DFT results

DFT (PBE) predicts that RbKSb2O6 [P4/mmm, no. 123] (remark: doubtful) has a N(E) within ~0.2 eV of EF of 0.243 states/eV per atom.
DFT (PBE) predicts that RuPdSi4 [R-3m, no. 166] (fixed RuCoSi4 cell) has a N(E) within ~0.2 eV of EF of 0.345 states/eV per atom.
DFT (PBE) predicts that SrMgCuBi2 [P3m1, no. 156] has a N(E) within ~0.2 eV of EF of 0.463 states/eV per atom.
LAK predicts that MgCuPCl [Pmm2, no. 25] (uniaxial [100] strain of -1.5%) has a N(E) within ~0.2 eV of EF of 0.203 states/eV per atom and an average vF of 5.064 10⁵ m/s.
DFT (PBEsol) predicts that Ti3MoSi3Ge [Pm, no. 6] (+1.5% biaxial strain parallel to (001)) has a N(E) within ~0.2 eV of EF of 0.663 states/eV per atom.
revPBE gives a 2D slab of ZrSnTe4 (biaxially strained in plane by +1%) (remark: doubtful) a N(E) within ~0.2 eV of EF of 0.347 states/eV per atom.
r2SCAN meta-GGA gives MgLuIn3Tl3 [P-4m2, no. 115] (-0.5% biaxial strain parallel to (001)) a N(E) within ~0.2 eV of EF of 0.461 states/eV per atom.
DFT-LDA predicts that FeCo2Ni [P-6m2] has a N(E) within ~0.2 eV of EF of 1.341 states/eV per atom, an average vF of 2.246 10⁵ m/s, a spin polarization P close to the Fermi level of -36.46 % and a maximum spin magnetic moment on a single atom of 2.008 Bohr magnetons.
DFT (PBEsol) gives MnCoSn2 [Fm-3m, no. 225] (-0.8% biaxial strain parallel to (111)) (remark: not the ground state) a N(E) within ~0.2 eV of EF of 1.266 states/eV per atom, an average vF of 2.315 10⁵ m/s, a spin polarization P close to the Fermi level of -59.59 %, a maximum spin magnetic moment on a single atom of 2.723 Bohr magnetons and a mean biaxial stress (tension positive) of 2.131 GPa.
DFT (PBE) predicts that double perovskite Ba2ZnOsO6 has a N(E) within ~0.2 eV of EF of 0.466 states/eV per atom, a spin polarization P close to the Fermi level of 94.06 % and a maximum spin magnetic moment on a single atom of 1.233 Bohr magnetons.
RPBE gives TiPt3Al6 [Amm2, no. 38] (at 5 GPa) a N(E) within ~0.2 eV of EF of 0.455 states/eV per atom, a spin polarization P close to the Fermi level of 2.70 % and a maximum spin magnetic moment on a single atom of 0.723 Bohr magnetons.
RPBE predicts that Fe2Co3Au3 [P-4m2] (on the lattice of Fe2Co3Cu3) (remark: doubtful: the k-mesh, or the interpolation on it, may be too coarse) has a N(E) within ~0.2 eV of EF of 0.718 states/eV per atom and a spin polarization P close to the Fermi level of -62.46 %.
Experiment gives CoPt (P4/mmm) an ordered moment of 1.7 μB (powder, for Co, neutron diffraction). r2SCAN meta-GGA gives Bh CoPt a N(E) within ~0.2 eV of EF of 0.854 states/eV per atom, an average vF of 4.236 10⁵ m/s, a spin polarization P close to the Fermi level of -64.03 % and a maximum spin magnetic moment on a single atom of 2.079 Bohr magnetons.
DFT (PBE) predicts that Hf3Ti2N5 [R-3m, no. 166] has a N(E) within ~0.2 eV of EF of 0.359 states/eV per atom.
DFT-LDA gives NbWCSi [Pmm2, no. 25] a N(E) within ~0.2 eV of EF of 0.436 states/eV per atom and an average vF of 4.122 10⁵ m/s.
DFT (PBEsol) gives MnFeOS [R3m] a N(E) within ~0.2 eV of EF of 0.871 states/eV per atom, an average vF of 2.681 10⁵ m/s, a spin polarization P close to the Fermi level of -35.06 % and a maximum spin magnetic moment on a single atom of 3.685 Bohr magnetons.
RPBE predicts that zinc-blende SnGe (remark: doubtful) has a N(E) within ~0.2 eV of EF of 0.048 states/eV per atom.
DFT-LDA predicts that BP [Fmm2, no. 42] has a N(E) within ~0.2 eV of EF of 0.040 states/eV per atom.
r2SCAN meta-GGA gives rock-salt YS [Fm-3m] a N(E) within ~0.2 eV of EF of 0.435 states/eV per atom and an average vF of 9.147 10⁵ m/s.
r2SCAN meta-GGA gives Nb3WC2 [Cm] (+1% uniaxial strain along [001], other dimensions held) a N(E) within ~0.2 eV of EF of 0.392 states/eV per atom, an E_strain of 1.836 meV/atom and a longitudinal stress in uniaxial tension (+) or compression (−) of 4.504 GPa.
DFT (PBEsol) predicts that CSi7 [R3, no. 146] (+0.8% biaxial strain parallel to (0001)) has a N(E) within ~0.2 eV of EF of 0.142 states/eV per atom, an E_strain of 1.266 meV/atom and a mean biaxial stress (tension positive) of 1.670 GPa.
DFT (PBEsol) predicts that LiTi3S6 [P-3m1] has a N(E) within ~0.2 eV of EF of 0.357 states/eV per atom.
r2SCAN meta-GGA gives Pd2CuAl [P-6m2, no. 187] (at 4 GPa) a N(E) within ~0.2 eV of EF of 0.459 states/eV per atom.
r2SCAN+D3(BJ) gives NbWS4 [Cm] (-4.5% uniaxial strain along [010], other dimensions held) a N(E) within ~0.2 eV of EF of 0.462 states/eV per atom, an E_strain of 29.74 meV/atom and a longitudinal stress in uniaxial tension (+) or compression (−) of -11.66 GPa.